{"formula": "Co1 Rh5 Sn4 Y4", "sg": "#6", "xc": "PET-OMat-S (machine-learned potential)", "Voigt–Reuss–Hill shear modulus [GPa]": 48.97, "polycrystalline Young's modulus (Hill) [GPa]": 127.5, "polycrystalline Poisson's ratio ν (Hill average)": 0.302, "longitudinal sound speed in the polycrystalline material [km s⁻¹]": 4.575, "v_t (polycrystal) [km s⁻¹]": 2.438, "Debye temperature Θ_D from the average sound velocity [K]": 297.7}
{"formula": "rock-salt cadmium(II) sulfide", "case": "at a pressure of 5 GPa", "xc": "DFT (PBEsol)", "mean atomic volume [Å^3/atom]": 18.7, "measured": "CdS (F-43m) at ambient pressure: volume 24.81 Å³/atom (diffraction)"}
{"formula": "Ca3 Mg1 O1", "sg": "#221", "xc": "r2SCAN meta-GGA", "density of states within about 0.2 eV of the Fermi energy [states/eV per atom]": 0.503}
{"formula": "Al1 Br1 I2", "sg": "#2", "case": "at a pressure of 8 GPa", "xc": "BEEF-vdW", "computed E_g [eV]": 0.97}
{"formula": "Ta2N (tantalum heminitride)", "sg": "#162", "case": "uniaxial [1-100] strain of +2.4%, laterally clamped", "xc": "DFT-LDA", "density of states within about 0.2 eV of the Fermi energy [states/eV per atom]": 0.374}
{"formula": "Ir1 Mg2 O6 Zn1", "sg": "#146", "xc": "DFT-LDA", "density of states within about 0.2 eV of the Fermi energy [states/eV per atom]": 0.699}
{"formula": "Al3 As2 B2 P3", "sg": "#160", "xc": "mTASK", "average electron effective mass [m0]": 0.25}
{"formula": "Al4 Cu1 Ir2 Ni1", "sg": "#38", "xc": "r2SCAN meta-GGA", "Debye temperature Θ_D from the average sound velocity [K]": 425.6}
{"formula": "magnesium aluminum oxide spinel", "case": "+0.75% strain applied along the [111] axis", "xc": "rigid-ion Morse (force field)", "energy difference ΔE with respect to the unstrained lattice [meV per atom]": 0.501, "uniaxial stress (tension positive) [GPa]": 2.292}
{"formula": "YGaN2", "sg": "P3m1", "xc": "r2SCAN meta-GGA", "computed E_g^dir [eV]": 1.889}
{"formula": "B1 In4 N1 P4", "sg": "#160", "case": "-1.2% strain applied along the [0001] axis", "xc": "r2SCAN meta-GGA", "a-axis lattice constant [Å]": 3.875, "cell length c [Å]": 47.61, "density [g/cm3]": 4.892, "average nearest-neighbor distance ⟨d_NN⟩ [Å]": 2.265, "minimum first-shell coordination distance d_min of B [Å]": 1.931, "maximum distance from B to its first-shell neighbors [Å]": 1.931}
{"formula": "SrRuO3 (monostrontium ruthenate)", "sg": "#140", "case": "at a pressure of 1.5 GPa", "xc": "r2SCAN+rVV10", "computed E_g [eV]": 0.00, "measured": "SrRuO3 (Pnma) at ambient pressure: band gap 0 eV (a metal, no gap)"}